Simulation summary

compound & space group & experiment & functional & V/N [A^3/atom] \\
\hline
monoclinic Hf2PtSeS3Te2 & Cm & - & r²SCAN+D3(BJ) & 24.2 \\
InB4Sb5 & Imm2 & - & PET-OMAD-S (machine-learned potential) & 20.3 \\
monoclinic TaMo5 & P2/m & - & EAM (force field) & 15.9 \\
rock-salt strontium oxide & - & volume 17.19 Å³/atom (298 K, diffraction) & DFT-r2SCAN & 17.3 \\